Computed values

r2SCAN run on La3Pt3Sb4 [I-43d] finished: volume per atom = 25 Å³ per atom
PBEsol run on indium phosphide (InP) finished: length of lattice vector a = 5.881 Å, theoretical density = 4.760 g/cm3, average nearest-neighbor distance ⟨dNN⟩ = 2.547 Å, shortest center-to-vertex distance in the P coordination polyhedron = 2.547 Å, longest center-to-vertex distance in the P coordination polyhedron = 2.547 Å; vs expt.: a = 5.869 Å (zincblende, table headed low temperature), density 4787 kg/m³ (cubic -43m)
HSE06@PBE run on Pb8Cd2S5Te5 [Cm], -1% uniaxial strain along [100] finished: calculated direct band gap = 1.354 eV
PBEsol run on B2 YRh, uniaxial strain ε = -0.75% along [001] finished: volume per atom = 19 Å³ per atom; vs expt.: unstrained YRh (Pm-3m): volume 19.77 Å³/atom (diffraction)
GFN1-xTB (tight binding) run on GeTi3O8 [R3m] finished: volume per atom = 21 Å³ per atom
r2SCAN run on molybdenum rhenium sulfide (MoReS₄) [No. 164], under 2 GPa (remark: doubtful) finished: density of states N(E) averaged over approximately EF ± 0.4 eV = 0.417 states/eV per atom
HSE06@PBE run on CuPt-ordered Ga₀.₅Al₀.₅As [No. 160], uniaxial ε_[0001] = -4.5%, ε⊥ = 0 finished: calculated bandgap = 1.3 eV
PBE run on Ba₂Zr₂SSe₅ [No. 38] finished: volume per atom = 29 Å³ per atom
PBEsol run on BaPI [No. 9], (100) plane strained biaxially by +2.4% finished: strain energy per atom = 1.971 meV atom⁻¹, average of the two in-plane principal stresses (tension taken as positive) = 0.402 GPa
revPBE+D3(BJ) run on SnSi₂O₆ [No. 5], +2.4% (100) biaxial strain, out-of-plane dimension fixed finished: directional harmonic mean hole mass ⟨1/mh*⟩⁻¹ = 3.028 m0, strain energy per atom = 4.507 meV atom⁻¹, average of the two in-plane principal stresses (tension taken as positive) = 2.049 GPa
PET-MAD-S 1.6 (machine-learned potential) run on Sn₂Re₂S₇Se [No. 156] (remark: doubtful: it includes the strain energy of another functional's geometry) finished: enthalpy of formation = -0.2 eV atom⁻¹
r2SCAN run on ZnGeAs₂ [No. 115] finished: volume per atom = 23 Å³ per atom; vs expt.: ZnGeAs2 (I-42d): volume 22.40 Å³/atom (diffraction)
WC run on Ga₃PAs₂ [No. 31] finished: calculated bandgap = 0.7 eV
SevenNet-l3i5 (machine-learned potential) run on ordered Si₀.₅Sn₀.₅ [No. 166] finished: enthalpy of formation = 0.2 eV atom⁻¹
LDA run on Li₂TiGeO₅ [No. 129], under 5 GPa finished: directional harmonic mean hole mass ⟨1/mh*⟩⁻¹ = 1.398 m0
PBEsol run on defect chalcopyrite ZnGa₂Se₄ (remark: without LO-TO splitting) finished: maximum zone-center phonon frequency (no LO-TO splitting) = 254 cm⁻¹; vs expt.: highest zone-centre phonon 259 cm⁻¹ (room-temperature Raman)
r2SCAN run on titanium niobium nitride (Ti₃NbN₄) [No. 123] finished: calculated bandgap = 0.0 eV
r2SCAN run on MoAl3 [I4/mmm], +1.6% uniaxial strain along [110] finished: volume per atom = 15 Å³ per atom; vs expt.: unstrained MoAl3 (Cm): volume 15.11 Å³/atom (diffraction)
PBE run on ScGaN2 [R-3m] (remark: without LO-TO splitting) finished: maximum zone-center phonon frequency (no LO-TO splitting) = 645 cm⁻¹
HSE06@PBE run on GaSe, sheet, +3% uniaxial strain in its plane, at right angles to a shortest lattice vector finished: electron affinity χ = 4.0 eV
GW (G0W0@PBE) run on AlNO₄ [No. 82] finished: calculated bandgap = 8.4 eV
HSE06@PBE run on cesium tantalum sulfide (CsTaS₃) [No. 186], +2% (0001) biaxial strain, out-of-plane dimension fixed finished: calculated direct band gap = 1.351 eV
Stillinger-Weber (force field) run on ordered Cd₀.₅Hg₀.₅S [No. 115] finished: B0 = 65 GPa
PBEsol run on Sb [No. 141] finished: density of states N(E) averaged over approximately EF ± 0.2 eV = 0.531 states/eV per atom, average vF = 13.73 10⁵ m/s
r2SCAN run on Cu-Au-Sn compound Cu₂AuSn [No. 225], using the Cu₂NiSn cell parameters finished: average nearest-neighbor distance ⟨dNN⟩ = 2.600 Å, mean distance d_avg of the 8 nearest atoms from the Au site = 2.600 Å
PBE run on barium tin fluoride (BaSnF₆) [No. 148] finished: conduction-band effective mass = 0.80 m0
PBE run on AuGa3 [Amm2], +4.5% biaxial strain in the (001) plane, other dimensions held finished: density of states N(E) averaged over approximately EF ± 0.2 eV = 0.393 states/eV per atom
MACE-MPA-0 (machine-learned potential) run on ScPb2SbO6 [P4/mmm] finished: lowest zone-center optical phonon frequency (negative if imaginary) = -133.6 cm⁻¹
SevenNet-l3i5 (machine-learned potential) run on lithium bismuth niobium sulfide (Li₂BiNbS₆) [No. 146] finished: volume per atom = 21 Å³ per atom
MACE-MPA-0+D3(BJ) (machine-learned potential) run on tantalum niobium phosphide (TaNb₂P₃) [No. 8], uniaxial strain ε = -4.5% along [010] finished: volume per atom = 15 Å³ per atom
PBEsol run on Ti2NbVO8 [Immm], -2.4% biaxial strain in the (010) plane finished: calculated bandgap = 0.0 eV
PBEsol run on rubidium silver oxide (RbAgO) [No. 139], (100) plane strained biaxially by -0.5% finished: conduction-band effective mass = 0.49 m0